Q: What does SCAN give for Al6AsN5 (#8) (remark: doubtful: it includes the strain energy of another functional's geometry)?
A: The ΔEf is -1.27 eV atom⁻¹.

Q: What does r²SCAN+D3(BJ) give for C10H10Cl4N2Pt (#12)?
A: The lowest optical-branch frequency at the BZ center (negative for an imaginary mode) is 46.70 cm⁻¹.

Task: estimate the DFT-r2SCAN result for BiYLa2Te2 (#44).
Answer: V/N 33.5 Å^3/atom

Task: estimate the DFT-PBEsol result for Al2Pt3Co (#99) (using the CoNi3Al2 cell parameters) (remark: doubtful).
Answer: magnetic moment 0.12 Bohr magnetons per atom

Q: What does SevenNet-0 (machine-learned potential) give for Zr3TaMo8 (R3m)?
A: The c44 is 27.02 GPa, the ν (Hill average) is 0.429, the speed of sound (longitudinal, polycrystalline) is 5.062 km/s, the polycrystalline shear wave velocity is 1.787 km/s and the Debye characteristic temperature from elastic data is 229.9 K.

Task: estimate the PBEsol+SOC result for V2RuNi2Si4 (P3m1).
Answer: electronic DOS in a window of about ±0.2 eV centered on the Fermi energy 0.755 states/eV per atom, maximum atom-resolved spin moment 0.519 μB and maximum absolute site-resolved orbital moment m_orb 0.016 μB

Task: estimate the DFT-PBEsol result for SnVF5 (Immm) (spins ferromagnetic).
Answer: B0 77 GPa

Task: estimate the DFT-r2SCAN result for Co2Cu3Ti5 (#156).
Answer: electronic DOS in a window of about ±0.2 eV centered on the Fermi energy 0.798 states/eV per atom, spin polarization near the Fermi level -13.41 % and maximum atom-resolved spin moment 1.646 μB

Q: What does WC give for gamma-brass In4Au9 (+1.5% (001) biaxial strain)?
A: The calculated E_gap is 0.00 eV.

Q: What does DFT-r2SCAN give for NaB6C (#38) (+1% (001) biaxial strain)?
A: The calculated direct gap Eg,dir is 1.693 eV.

Task: estimate the PET-OMat-S (machine-learned potential) result for RbSiTe2 (I4/mcm).
Answer: lowest optical-branch frequency at the BZ center (negative for an imaginary mode) -65.00 cm⁻¹

Task: estimate the DFT-r2SCAN result for Y6Si2PTe3 (#12) (+3% (001) biaxial strain, out-of-plane dimension fixed).
Answer: electronic DOS in a window of about ±0.4 eV centered on the Fermi energy 0.244 states/eV per atom, elastic strain energy 22.88 meV per atom and mean biaxial stress (tension positive) 4.273 GPa

Task: estimate the vdW-DF3-opt2 result for BiAu5Ba2Sb2 (#115).
Answer: electronic DOS in a window of about ±0.2 eV centered on the Fermi energy 0.404 states/eV per atom

Q: What does DFT-PBEsol give for Co2Y2O5 (#84)?
A: The magnetic moment is 0.22 Bohr magnetons per atom.

Task: estimate the DFT-r2SCAN result for Al2In3N5 (#166).
Answer: unit-cell parameter a 3.121 Å, lattice parameter c 38.73 Å, ρ_calc 7.146 g/cm3 and mean nearest-neighbor separation 2.179 Å

Q: What does r²SCAN+SOC give for Al5Rh2Ti (#8) (remark: doubtful: it includes the strain energy of another functional's geometry)?
A: The ΔEf is -0.57 eV atom⁻¹.

Q: What does DFT (LDA) give for wurtzite magnesium sulfide?
A: The V/N is 22.3 Å^3/atom.
In experiments on MgS (Fm-3m), the volume is 17.61 Å³/atom (diffraction).

Q: What does rVV10 give for C20H12Cl2N4O4 (Cc)?
A: The V/N is 10.5 Å^3/atom.

Task: estimate the PET-OMAD-S (machine-learned potential) result for Sc2YLa3O6 (#12) (uniaxial strain ε = -0.5% along [001]).
Answer: V/N 19.9 Å^3/atom

Task: estimate the DFT-r2SCAN result for CuAu3S2 (#141).
Answer: hole effective mass (harmonic mean over directions) 0.187 m0

Q: What does TPSS give for Co4TaSc3 (#123) (remark: doubtful: it includes the strain energy of another functional's geometry)?
A: The ΔEf is -0.28 eV atom⁻¹.

Q: What does DFT-PBEsol give for NiIrCrTa (#47)?
A: The V/N is 13.2 Å^3/atom.

Task: estimate the DFT (LDA) result for Ni5CrC2N2 (#8) (external pressure of 3 GPa).
Answer: electronic DOS in a window of about ±0.2 eV centered on the Fermi energy 0.586 states/eV per atom

Task: estimate the DFT-r2SCAN result for tetragonal yttrium niobate (#88).
Answer: V/N 12.4 Å^3/atom
As measured, YNbO4 (C2/c) has a volume of 12.36 Å³/atom (diffraction).